Simulation summary

| compound | symmetry | functional | remark | heat of formation [eV per atom] | measured |
|---|---|---|---|---|---|
| Ni3Sn4 | C2/m | DFT-PBEsol | - | -0.30 | formation enthalpy = -168 kJ/mol |
| Na₃SiTe₃ | C2/m | DFT-PBEsol | - | -0.64 | - |
| TiNi4In3 | I4/mmm | MACE-MPA-0 (machine-learned potential) | - | -0.21 | - |
| Cs₄RbLiO₂Se | P4/mmm | SevenNet-l3i5 (machine-learned potential) | - | -1.11 | - |
| lead zinc oxide PbZn₇O₈ | P3m1 | DFT-PBEsol | - | -1.38 | - |
| C₂₄F₁₆N₂ | P2₁/c | DFT (LDA) | doubtful: it includes the strain energy of another functional's geometry | -0.69 | - |
| intermetallic Ta₈Sn | I4/mmm | vdW-DF-cx | doubtful: it includes the strain energy of another functional's geometry | 0.00 | - |
| AuZn2Sn | P4/mmm | DFT-PBEsol | - | -0.01 | - |
| intermetallic FePt₆Cu | I4/mmm | MACE-MPA-0 (machine-learned potential) | - | -0.16 | - |
| MgGeO3 | R32 | DFT (r2SCAN) | - | -2.28 | MgGeO3 (phase not stated): formation enthalpy = -1208.3 kJ/mol (298 K) |
| cesium lithium tantalum sulfide CsLi₃Ta₄S₁₂ | Im3̄ | DFT (r2SCAN) | - | -1.15 | - |
| Sb₄Al₃P₆As | R3m | MS-PBEl | doubtful: it includes the strain energy of another functional's geometry | -0.08 | - |
| intermetallic Mg₂In₃ | R3̄m | DFT (r2SCAN) | - | -0.09 | - |
| intermetallic YAuPb | P6₃/mmc | SevenNet-0 (machine-learned potential) | doubtful: it relaxed to a cell whose proportions differ from the given one's by over 8% | -0.58 | - |
| tungsten telluride WTe₂ | P6₃mc | hybrid DFT (HSE06) | doubtful: it includes the strain energy of another functional's geometry | 0.11 | WTe2 (Pmn21): formation enthalpy = -38 kJ/mol, or -0.131 eV/atom (single crystal, 298.15 K, fluorine combustion calorimetry) |
| Ti₂N₂Te | P3̄m1 | DFT-PBEsol | - | -1.28 | - |
| LaCoNiGa5 | C2/c | r2SCAN+rVV10 | doubtful: it includes the strain energy of another functional's geometry | -0.51 | - |
| intermetallic Hf₃ZrCu₄ | P4/mmm | MACE-MPA-0 (machine-learned potential) | - | -0.11 | - |
| lithium scandium arsenide Li₃ScAs₂ | P3̄m1 | hybrid DFT (HSE06) | - | -1.06 | - |
| BaPdCl6 | R-3m | PET-OMat-S+D3(BJ) (machine-learned potential) | - | -1.48 | - |
| intermetallic MoRhNi₂ | P4/mmm | RPA@PBEsol | doubtful: it includes the strain energy of another functional's geometry | -0.01 | - |
| intermetallic TiPtCo₂ | P2₁/m | DFT-PBEsol | - | -0.46 | - |
| platinum nickel silicide PtNiSi | P4/nmm | RPA@r2SCAN | - | -0.58 | - |
| intermetallic RuNi₃Cu₂ | P3m1 | DFT-PBEsol | - | 0.11 | - |